r²SCAN+U gives 12R-Cs2NaCrF6 a one-dimensional r.m.s. amplitude of vibration of cesium atoms at 0 K of 0.045 angstrom, a one-dimensional r.m.s. amplitude of vibration of sodium atoms at 0 K of 0.063 angstrom, a one-dimensional r.m.s. amplitude of vibration of chromium atoms at 0 K of 0.041 angstrom and a one-dimensional r.m.s. amplitude of vibration of fluorine atoms at 0 K of 0.068 angstrom. r²SCAN+rVV10 gives AgInP2Se6 (P-31c, #163) a volume of 24.5 Å³/atom. When it is measured, the volume is 24.26 Å³/atom (diffraction). HSE06 + spin-orbit coupling predicts that CaCd2Sb2 (P-3m1) has a 300 K intrinsic carrier concentration of 7.9e+13 cm^-3, a 600 K intrinsic carrier concentration of 8.8e+16 cm^-3 and a 900 K intrinsic carrier concentration of 1.3e+18 cm^-3. r²SCAN+rVV10 gives PuBr3-type NdBr3 a ΔEf of -2.18 eV/atom. Experiment gives it a formation enthalpy of -873 kJ/mol, or -2.26 eV/atom.